Compound  Symmetry  Case  experimental value  Theory  Volume [Å³/atom]
CNb  P63mc  P = 10 GPa  CNb (Fm-3m) at ambient pressure: volume 11.16 Å³/atom (diffraction)  PET-OMat-S (machine-learned potential)  12.4